DFT results

Calculations on Cs3Rb2CuSb2 (R-3m) with PET-OMat-S (machine-learned potential) yield an average volume per atom of 43.7 Å³/atom.
Calculations on O_i[0] in sudovikovite (platinum(IV) selenide) (Se-rich environment, 27 atoms per supercell) with optB86b-vdW (remark: doubtful: it includes the strain energy of another functional's geometry) yield an energy of formation of -0.14 eV.
With DFT (PBEsol), we obtain for W_i[0] in Ta3WC3 (R3m) (28-atom host supercell, chemical potentials taken from the elemental phases) an energy of formation of 9.45 eV.
Calculations on Mo_Ti in Zr2TiGa2 (C2/m) (1/7 substitution) with vdW-DF-cx (remark: doubtful: it includes the strain energy of another functional's geometry) yield a substitutional energy of 0.49 eV.
With DFT (PBEsol), we obtain for Y_Ca in SrCaGe (P4/nmm) (1/8 substitution) a substitutional energy of 0.09 eV.
With r2SCAN meta-GGA, we obtain for a slab model of the (10-11) surface of Cr8Ru5 (≈8 Å thick, Cr → Ta substitution at the outermost Cr sites) a work function Φ of 4.21 eV.
Calculations on the (010) surface of Ag3SF2 (Immm) (4.9 Å film) with DFT (PBEsol) yield a γ_surf of 0.43 J/m².
Calculations on Sb_S in NbMo3SSe7 (P3m1) (1/4 substitution) with HSE06 hybrid DFT yield a density of states within about 0.4 eV of the Fermi energy of 0.241 states/eV per atom.
With HSE06 hybrid DFT, we obtain for alpha-stannous selenide a calculated Eg^dir of 1.381 eV. In experiments on SnSe (Pnma), the smallest direct gap is 1.05 eV (orthorhombic layered Pmcn, 300 K, polarised white-light reflection/transmission).
Calculations on Pb_Co[0] in PbCo2F6 (P-31m) (27-atom supercell) with DFT (PBEsol) yield a total magnetic moment per cell of 15 Bohr magnetons and a maximum spin magnetic moment on a single atom of 2.553 Bohr magnetons.
Calculations on the Mg2ZnSSe2(100) surface (Cmc2_1) (film thickness 18.5 Å) with DFT (PBEsol) yield an ionization potential of 6.06 eV.
Calculations on V_Cu[0] in CsCuF3 (I4/mcm) (30-atom supercell) with r2SCAN meta-GGA yield a density of states within about 0.4 eV of the Fermi energy of 0.298 states/eV per atom.
With DFT-LDA, we obtain for C_N (site 5 of 7) in Hf4Ti3N7 (R3m) (4.76% C-doped) a density of states within about 0.4 eV of the Fermi energy of 0.344 states/eV per atom.
With DFT (PBEsol), we obtain for Ga_Cu in infinite-layer CaCuO2 (1/8 substitution) a density of states within about 0.4 eV of the Fermi energy of 0.149 states/eV per atom.
Calculations on S_Te[0] in In2STe2 (Cm) (35-atom host supercell, chemical potentials taken from the elemental phases) with DFT (PBEsol) yield an energy of formation of -0.40 eV.
Calculations on Ba5Bi3O (Fmmm) with AM05 yield a calculated energy gap between occupied and unoccupied states of 0.000 eV.
Calculations on a 2D form of InSb5Te9 (Cm) (thickness 1 layer) with HISS (remark: doubtful) yield an ionization potential of 5.39 eV.
With r2SCAN meta-GGA, we obtain for Pd3Pt3AlIn (C2/m) a transverse elastic wave velocity in the polycrystal of 2.099 km/s and a Debye temperature from elastic constants of 283.0 K.
Calculations on MgSc2Co (P4/mmm) with DFT (PBEsol) (remark: without LO-TO splitting) yield a highest Γ-point phonon frequency of 248 cm⁻¹.
With N12, we obtain for Bi_Sc in Sc2SbSe (R-3m) (1/14 substitution) a density of states within about 0.4 eV of the Fermi energy of 0.525 states/eV per atom.
With DFT-LDA, we obtain for the (10-10) surface of MoNi3 (P63/mmc) (8.7 Å film) (remark: doubtful: it includes the strain energy of another functional's geometry) a γ_surf of 3.03 J/m².
With r2SCAN meta-GGA, we obtain for the (010) surface of Y3GeTe2 (C2/m) (6.3 Å film) a density of states within about 0.2 eV of the Fermi energy of 0.460 states/eV per atom.
With HISS, we obtain for the (110) surface of Ba2Cd (I4/mmm) (11.9 Å film) a work function Φ of 2.52 eV.
Calculations on Ti substituting for Nb in Ba3FeNb2O9 (P-3m1) (1 in 6) with HISS yield a total magnetic moment per cell of 13 Bohr magnetons and a maximum spin magnetic moment on a single atom of 3.889 Bohr magnetons.
With r2SCAN meta-GGA, we obtain for the Rb2Hg2SnI4(101) surface (I4/mmm) (film thickness 6.3 Å) a γ_surf of 0.11 J/m².
Calculations on the Hf3Ni2Zn9(001) surface (Immm) (film thickness 10.9 Å) with vdW-DF yield a work function Φ of 3.15 eV.
Calculations on In3Ga3NP4As (P1) with B3PW91 (remark: doubtful: it includes the strain energy of another functional's geometry) yield a mixing enthalpy with respect to R3 In6NP4As and R3 Ga6NP4As of -10.91 meV per atom.
With DFT (PBEsol), we obtain for the (010) surface of KNaZnO2 (C2/c) (9.6 Å film) a calculated band-gap energy of 1.34 eV.
With DFT (PBEsol), we obtain for SrMg2Pt (Cmcm) a lowest optical-branch frequency at the BZ center (negative for an imaginary mode) of 54.30 cm⁻¹.
Calculations on a neutral Rh vacancy in SrRhIrGe2 (I-4m2) (25-atom cell, from the pure elements) with mBEEF (remark: doubtful: it includes the strain energy of another functional's geometry) yield an energy of formation of 1.86 eV.
With HSE06 hybrid DFT, we obtain for the Ba3MoO6(010) surface (C2/m) (film thickness 6.0 Å) a conduction band minimum below the vacuum level of 1.50 eV.
Calculations on the Nb8V2Mo(100) surface (C2/m) (film thickness 7.5 Å) with HSEsol yield a work function Φ of 4.08 eV.